Compound  Space group  System  Functional  Atomic volume [Å³/atom]  experiment
HfZrNb2O8  Pmm2  +0.75% biaxial strain in the (001) plane  MACE-MPA-0 (machine-learned potential)  11.4  -
YPb2TaO6  Amm2  -  PW91  16.0  -
Sn4Ge3Si5  Cm  at 8 GPa  PET-MAD-S 1.6 (machine-learned potential)  24.1  -
4H-SiC  -  +1.5% biaxial strain in the (0001) plane  MACE-MPA-0 (machine-learned potential)  10.9  unstrained SiC (27-layer polytype, R3m): volume = 10.34 Å³/atom (diffraction)
full-Heusler LiPd2Ge  -  -  r²SCAN  13.7  -
Ni5Al3  Cmmm  -1% biaxial strain in the (001) plane  PET-OMat-S (machine-learned potential)  11.5  -
In2Ga2PSbAs2  C2  -  GGA-PBE  27.2  -
CdNi2O4  Fd-3m  -  GGA-PBEsol  10.8  -
Ga2Al4AsPSb4  P3m1  -0.8% biaxial strain in the (0001) plane  PET-OMAD-S (machine-learned potential)  26.0  -
GaAlSb2  P-4m2  -  GGA-PBE  30.3  -
Pd2NiPtGe4  Pm  -  optB88-vdW  16.2  -
α-TeO2  -  +0.8% biaxial strain in the (001) plane  GGA-PBE  16.0  unstrained TeO2 (P41212): volume = 14.70 Å³/atom (diffraction)
Al4Te2SeS  P3m1  +0.8% biaxial strain in the (0001) plane  PET-OMat-S+D3(BJ) (machine-learned potential)  26.8  -
PbGe  F-43m  -  rev-vdW-DF2  33.9  -
Cs2TiCl6  Fm-3m  -  PW91  33.0  volume = 29.64 Å³/atom (diffraction)
HoNi2GeC  Cmcm  -  GGA-PBE  13.9  -